crystal, space group, system, measured, functional, remark, result
Si2H8N2, P21/c, at 2 GPa, -, evGW0@r²SCAN, -, computed smallest valence-to-conduction band gap at the same k-point 5.212 eV
dibismuth triselenide, No. 12, at 2 GPa, Bi2Se3 (R-3m) at ambient pressure: volume = 28.38 Å³/atom (diffraction), SevenNet-0+D3(BJ) (machine-learned potential), -, atomic volume 25.9 Å³ per atom
ZnHgSeTe, No. 1, P1 order with 58% unlike pairs, -, r²SCAN, -, atomic volume 28.8 Å³ per atom
Mn2Li2NiO6, No. 146, -, -, TM, -, net magnetization 0.18 μ_B/atom
SnSi4C5, No. 160, -, -, PET-OMat-S (machine-learned potential), -, "c44 133.0 GPa; Hill-averaged Poisson ratio 0.166; hardness (Vickers, empirical estimate) 23.23 GPa; vL (polycrystal) 9.605 km s⁻¹; speed of sound (shear waves, polycrystal) 6.078 km s⁻¹; Debye temperature (elastic) 879.2 K"
SnSb2Te4, No. 166, -0.75% uniaxial strain along [1-100], -, HSE06, -, computed smallest valence-to-conduction band gap at the same k-point 0.504 eV
rock-salt cadmium monosulfide, No. 225, at 2.5 GPa, CdS (F-43m) at ambient pressure: volume = 24.81 Å³/atom (diffraction), HSE06, -, atomic volume 19.8 Å³ per atom
BiZnMg3CsAs2, No. 25, -, -, PET-OMat-S (machine-learned potential), -, atomic volume 29.2 Å³ per atom
Rb2Pb2PAs, P3m1, -, -, r²SCAN, without LO-TO splitting, ω_max(Γ) 264 cm-1
Mo4Ru6CoNi, Cm, -1.5% uniaxial strain along [001], -, r²SCAN+rVV10, -, "near-Fermi-level density of states (DOS, window half-width ≈ 0.4 eV) 0.984 states/eV per atom"
Zr3Se4Te2, No. 12, -, -, r²SCAN+D3(BJ), -, mean Zr-site bond distance (CN = 6) 2.761 Å
OsNb3, No. 123, -, -, MACE-MPA-0 (machine-learned potential), -, E_f -0.23 eV atom⁻¹
InCoRh2, No. 139, -, -, vdW-DF2, -, net magnetization 0.70 μ_B/atom
monoclinic gadolinium orthoniobate, -, -, -, PBEsol, -, hole effective mass (harmonic mean over directions) 1.615 mₑ; maximum site-projected spin moment 6.874 μB
barium metasilicate, No. 221, on the lattice of SrSiO3, -, HSE06, -, average electron effective mass 0.32 mₑ
Zn5MgS6, No. 21, -1% uniaxial strain along [001], -, PBEsol, -, computed smallest valence-to-conduction band gap at the same k-point 2.221 eV
Al9Cu4Ni2, No. 164, -, -, optB88-vdW, -, computed band gap 0.00 eV
InAu2AgSb2, No. 115, -, -, TM, -, "near-Fermi-level density of states (DOS, window half-width ≈ 0.2 eV) 0.326 states/eV per atom"
GaAlLi2K4P4, No. 23, -0.75% biaxial strain in the (001) plane, -, PBEsol, -, atomic volume 22.4 Å³ per atom
CdZnCu4Si2S4Se4, No. 1, -1% uniaxial strain along [010], -, r²SCAN, -, hole effective mass (harmonic mean over directions) 0.486 mₑ; E_strain 0.593 meV per atom; stress along the uniaxial loading direction (positive for tension) -0.844 GPa
Ta8Si, No. 139, -, -, PBEsol, -, lowest ω_opt(Γ) (< 0 if imaginary) 50.18 cm-1
Mg3Cd3S2Se4, No. 156, -3% uniaxial strain along [11-20], -, PET-OMAD-S (machine-learned potential), -, E_strain 3.111 meV per atom; stress along the uniaxial loading direction (positive for tension) -1.304 GPa
InWCa2O6, No. 225, -, -, PBEsol, -, E_f -2.27 eV atom⁻¹
SnNb2Ca2Ge, No. 63, -, -, LDA, -, computed band gap 0.00 eV
C7H7ClO4, P-1, +3% biaxial strain in the (010) plane, "unstrained C7H7ClO4 (P-1): volume = 10.36 Å³/atom (120 K, diffraction)", PET-OMat-S+D3(BJ) (machine-learned potential), -, atomic volume 10.5 Å³ per atom
BiSnAu, No. 166, -, -, rVV10, -, "near-Fermi-level density of states (DOS, window half-width ≈ 0.2 eV) 0.457 states/eV per atom; Voigt–Reuss–Hill shear modulus 9.60 GPa; Hill-averaged Young's modulus 27.32 GPa; c11 73.00 GPa; c12 54.61 GPa; c13 54.83 GPa"
Ga6NP5, P3m1, +1% biaxial strain in the (0001) plane, -, PET-OMat-S (machine-learned potential), -, E_strain 2.153 meV per atom; mean biaxial stress (tension positive) 1.744 GPa
AlGaAu2Y, No. 129, -1.6% biaxial strain in the (001) plane, -, PBEsol, -, "near-Fermi-level density of states (DOS, window half-width ≈ 0.2 eV) 0.484 states/eV per atom; mean biaxial stress (tension positive) -0.733 GPa"
AlInZnSeTe3, No. 1, -, -, r²SCAN, doubtful: it includes the strain energy of another functional's geometry, E_f -0.60 eV atom⁻¹
InB2NSb2, No. 156, on the lattice of GaB2NSb2, -, PET-MAD-S 1.6 (machine-learned potential), -, "c44 17.33 GPa; Hill-averaged Poisson ratio 0.357; vL (polycrystal) 5.460 km s⁻¹; speed of sound (shear waves, polycrystal) 2.574 km s⁻¹; Debye temperature (elastic) 340.6 K"
CS14, No. 166, -, -, r²SCAN+rVV10, -, computed band gap 2.54 eV
Mo5Ta3, No. 44, -, -, EAM (force field), without LO-TO splitting, ω_max(Γ) 250 cm-1